DFT results

Compound; Symmetry; System; experimental value; Theory; Result
β-Si3N4; -; -1.5% [0001] uniaxial strain; unstrained Si3N4 (P63/m): volume 10.40 Å³/atom (295 K, diffraction); GFN1-xTB (tight binding); average volume per atom 11.2 A^3/atom
ZrCaO3; Cm, no. 8; -; -; HSE06@PBE; calculated band gap 4.94 eV